According to vdW-DF-cx, fluorite calcium fluoride has an isotropic shear modulus of 41.3 GPa, an isotropic Young's modulus of 106 GPa, an isotropic Poisson's ratio of 0.286, an elastic constant C11 of 162 GPa, an elastic constant C12 of 42.9 GPa and an elastic constant C13 of 42.9 GPa. In experiments on CaF2 (Fm-3m), the shear modulus is 42.5 GPa (fluorite), the Young's modulus is 96 GPa, the Poisson's ratio is 0.28 (single crystal, typical value), the C11 is 164.2 GPa (single crystal, 298 K) and the C12 is 43.98 GPa (single crystal, 298 K). At the GGA-PBEsol level, BeTe (space group F-43m) shows an isotropic shear modulus of 40.9 GPa, an isotropic Young's modulus of 100 GPa, an isotropic Poisson's ratio of 0.223, an elastic constant C11 of 100 GPa, an elastic constant C12 of 40.2 GPa and an elastic constant C13 of 40.2 GPa. In experiments on BeTe (F-43m), the C11 is 89 GPa (film, Raman frequencies of folded acoustic phonons). According to B3LYP, γ-copper(I) bromide has an isotropic shear modulus of 12.4 GPa, an isotropic Young's modulus of 33.3 GPa, an isotropic Poisson's ratio of 0.345, an elastic constant C11 of 45.1 GPa, an elastic constant C12 of 31.2 GPa and an elastic constant C13 of 31.2 GPa. When CuBr (F-43m) is measured, the C11 is 43.5 GPa and the C12 is 34.9 GPa. According to BEEF-vdW, AlB2-type MgB2 (space group P6/mmm) has an isotropic shear modulus of 121 GPa, an isotropic Young's modulus of 286 GPa, an isotropic Poisson's ratio of 0.182, an elastic constant C11 of 427 GPa, an elastic constant C12 of 58.1 GPa and an elastic constant C13 of 37.0 GPa. In experiments on MgB2 (P6/mmm), the shear modulus is 115.6 GPa (polycrystal, 295 K, resonant ultrasound spectroscopy), the Young's modulus is 385 GPa (single crystal, 60 mN load, inclusion grains in sintered sample, nanoindentation) and the Poisson's ratio is 0.181 (ceramic, resonant ultrasound spectroscopy). At the PBE0 level, Bi2MnTe4 (space group R-3m) shows an isotropic shear modulus of 11.7 GPa, an isotropic Young's modulus of 28.6 GPa, an isotropic Poisson's ratio of 0.220, an elastic constant C11 of 62.6 GPa, an elastic constant C12 of 19.2 GPa and an elastic constant C13 of 6.6 GPa. According to vdW-DF-cx, Ti2AlC MAX phase (space group P63/mmc) has an isotropic shear modulus of 119 GPa, an isotropic Young's modulus of 279 GPa, an isotropic Poisson's ratio of 0.178, an elastic constant C11 of 315 GPa, an elastic constant C12 of 65.0 GPa and an elastic constant C13 of 64.7 GPa. When Ti2AlC (P63/mmc) is measured, the shear modulus is 118 GPa (polycrystal, ultrasonic speeds of sound), the Young's modulus is 277 GPa (polycrystal, ultrasonic speeds of sound) and the Poisson's ratio is 0.169 (300 K, resonant ultrasound spectroscopy). According to PBE+D3, rock-salt lead selenide (space group Fm-3m) has an isotropic shear modulus of 29.6 GPa, an isotropic Young's modulus of 74.5 GPa, an isotropic Poisson's ratio of 0.260, an elastic constant C11 of 136 GPa, an elastic constant C12 of 9.8 GPa and an elastic constant C13 of 9.8 GPa. In experiments on it, the shear modulus is 25.3 GPa (rock salt, ultrasonic sound velocity), the Young's modulus is 66.9 GPa (clausthalite), the Poisson's ratio is 0.29 (300 K, ultrasonic pulse-echo), the C11 is 117.8 GPa (cubic, single crystal, 298 K) and the C12 is 19.7 GPa (rock salt, 77.4 K). At the vdW-DF2 level, PdCrO2 (space group R-3m) shows an isotropic shear modulus of 63.6 GPa, an isotropic Young's modulus of 167 GPa, an isotropic Poisson's ratio of 0.315, an elastic constant C11 of 218 GPa, an elastic constant C12 of 84.2 GPa and an elastic constant C13 of 103 GPa. At the revPBE level, fcc platinum shows an isotropic shear modulus of 48.3 GPa, an isotropic Young's modulus of 136 GPa, an isotropic Poisson's ratio of 0.404, an elastic constant C11 of 290 GPa, an elastic constant C12 of 208 GPa and an elastic constant C13 of 208 GPa. When it is measured, the shear modulus is 61 GPa (polycrystal, 291 K, pure, cast), the Young's modulus is 166 GPa (fcc), the Poisson's ratio is 0.39 (298 K, annealed), the C11 is 346.7 GPa (cubic, single crystal) and the C12 is 251 GPa (fcc). According to SCAN, CaPtO3 (space group Cmcm) has an isotropic shear modulus of 84.7 GPa, an isotropic Young's modulus of 219 GPa, an isotropic Poisson's ratio of 0.291, an elastic constant C11 of 390 GPa, an elastic constant C12 of 108 GPa and an elastic constant C13 of 66.5 GPa. According to PBE0, lanthanum zirconate (space group Fd-3m) has an isotropic shear modulus of 92.1 GPa, an isotropic Young's modulus of 235 GPa, an isotropic Poisson's ratio of 0.273, an elastic constant C11 of 288 GPa, an elastic constant C12 of 114 GPa and an elastic constant C13 of 114 GPa. In the lab, it shows a shear modulus of 94.2 GPa (pyrochlore, ceramic, 298 K, fully dense value, ultrasonic pulse-echo), a Young's modulus of 236.2 GPa (polycrystal, 95.5% dense, pulse-echo) and a Poisson's ratio of 0.268 (pyrochlore, 298 K, ultrasonic pulse-echo). According to r²SCANh, bixbyite scandia has an isotropic shear modulus of 89.5 GPa, an isotropic Young's modulus of 231 GPa, an isotropic Poisson's ratio of 0.293, an elastic constant C11 of 295 GPa, an elastic constant C12 of 132 GPa and an elastic constant C13 of 132 GPa. When it is measured, the shear modulus is 90 GPa (cubic, 293 K), the Young's modulus is 229 GPa (powder, sonic resonance) and the Poisson's ratio is 0.288 (polycrystal, 99.8% dense, ultrasonic pulse-echo). According to r²SCAN0, calcite calcium carbonate has an isotropic shear modulus of 35.3 GPa, an isotropic Young's modulus of 93.0 GPa, an isotropic Poisson's ratio of 0.319, an elastic constant C11 of 166 GPa, an elastic constant C12 of 67.1 GPa and an elastic constant C13 of 62.1 GPa. In experiments on CaCO3 (R-3c), the shear modulus is 32 GPa (calcite, isotropic polycrystal average), the Young's modulus is 88.3 GPa (polycrystal, pressed powder compact, 8 um particles, extrapolated to zero porosity, beam bending), the Poisson's ratio is 0.317 (calcite, 298 K, Hill average of single-crystal stiffnesses, ultrasonic pulse), the C11 is 148.06 GPa (calcite, single crystal, 300 K), the C12 is 57.1 GPa (calcite, single crystal, 298 K) and the C13 is 51.1 GPa (calcite). At the MS2 level, rock-salt rubidium chloride shows an isotropic shear modulus of 8.45 GPa, an isotropic Young's modulus of 21.7 GPa, an isotropic Poisson's ratio of 0.282, an elastic constant C11 of 38.8 GPa, an elastic constant C12 of 5.5 GPa and an elastic constant C13 of 5.5 GPa. Experiment gives it a shear modulus of 7.8 GPa, a Young's modulus of 19 GPa (polycrystal, 298 K), a Poisson's ratio of 0.3 (polycrystal, 298 K), a C11 of 36.1 GPa (cubic, 298 K) and a C12 of 6.2 GPa (rock salt, single crystal). At the MS2 level, samarium scandate (space group Pnma) shows an isotropic shear modulus of 87.8 GPa, an isotropic Young's modulus of 226 GPa, an isotropic Poisson's ratio of 0.287, an elastic constant C11 of 315 GPa, an elastic constant C12 of 120 GPa and an elastic constant C13 of 132 GPa. At the revTPSS level, alpha-zirconium shows an isotropic shear modulus of 35.9 GPa, an isotropic Young's modulus of 96.1 GPa, an isotropic Poisson's ratio of 0.339, an elastic constant C11 of 151 GPa, an elastic constant C12 of 69.4 GPa and an elastic constant C13 of 69.2 GPa. In the lab, it shows a shear modulus of 35 GPa (hcp), a Young's modulus of 99 GPa (α (hcp)), a Poisson's ratio of 0.323 (298 K, ultrasonic sound velocities), a C11 of 143.4 GPa (single crystal, ultrasonic), a C12 of 72.8 GPa (single crystal, ultrasonic) and a C13 of 65.3 GPa (single crystal, ultrasonic).